{"compound": "V4O7", "space_group": "P-1", "measured": "Debye temperature = 729 K", "method": "rev-vdW-DF2", "longitudinal sound speed c_l [km s⁻¹]": 8.30, "v_T [km s⁻¹]": 4.32, "Debye temperature (Θ_D) [K]": 664}
{"compound": "sodium metaborate", "space_group": "R-3c", "measured": "formation enthalpy = -977 kJ/mol (298 K)", "method": "MACE-MPA-0 (a learned potential that was trained on PBE), at its own relaxed structure and not DFT's", "formation energy from the elements [eV per atom]": -2.23}
{"compound": "cubic Laves phase LaRh2", "method": "HSE06+D3", "formation energy from the elements [eV per atom]": -0.89}
{"compound": "hydrophilite (calcium dichloride)", "measured": "a = 6.24, c = 4.2 Å (on the paper's own axes)", "method": "PBE", "a-axis lattice constant [Å]": 6.434, "cell parameter along the b axis [Å]": 6.478, "unit cell dimension c [Å]": 4.195}
{"compound": "Cr5Ge3", "space_group": "I4/mcm", "method": "r2SCAN0", "volume [Å³/atom]": 15.9}
{"compound": "Cs4Ge(P2Se6)2", "space_group": "Pca21", "measured": "a = 14.327, b = 7.62, c = 24.63 Å (293 K, diffraction, on the paper's own axes)", "method": "r2SCAN-L", "a-axis lattice constant [Å]": 14.639, "cell parameter along the b axis [Å]": 7.702, "unit cell dimension c [Å]": 24.968}
{"compound": "Zr2Ga", "space_group": "I4/mcm", "method": "r2SCAN+rVV10", "atomisation energy per atom [eV per atom]": 5.54}
{"compound": "rocksalt potassium bromide", "space_group": "Fm-3m", "measured": "shear modulus = 7.94 GPa (rock salt, 293 K, Hill average of single-crystal constants, resonance), Young's modulus = 27 GPa, Poisson's ratio = 0.283 (rock salt, 298 K, Hill average of single-crystal constants, ultrasonic pulse), C11 = 34.68 GPa (cubic, single crystal, 298 K), C12 = 5.7 GPa (NaCl structure, single crystal, 298 K, adiabatic, ultrasonic)", "method": "rev-vdW-DF2", "isotropic shear modulus [GPa]": 8.71, "isotropic modulus of elasticity E [GPa]": 22.1, "isotropic Poisson's ratio": 0.270, "single-crystal elastic constant C11 [GPa]": 40.7, "single-crystal elastic constant C12 [GPa]": 3.8, "single-crystal elastic constant C13 [GPa]": 3.8}
{"compound": "Heusler Ni2TiGa", "measured": "formation enthalpy = -170 kJ/mol (give or take 0.023, by high-temperature direct reaction calorimetry)", "method": "BEEF-vdW", "formation energy from the elements [eV per atom]": -0.52}
{"compound": "2H-tungsten(IV) selenide", "system": "geometry from r2SCAN plus rVV10 nonlocal correlation", "measured": "smallest direct gap = 1.78 eV (2H, single crystal, 117 K, A exciton series limit, n = 2 to 5, thickness above 200 nm, exciton absorption series)", "method": "r2SCANh", "calculated min. direct gap [eV]": 2.01}
{"compound": "CsDyZnTe3", "space_group": "Cmcm", "measured": "volume = 35.46 Å³/atom (153 K, diffraction)", "method": "PBE", "volume [Å³/atom]": 37.6}
{"compound": "Sc5Ge3", "space_group": "P6_3/mcm", "method": "r2SCAN+rVV10", "atomisation energy per atom [eV per atom]": 5.10}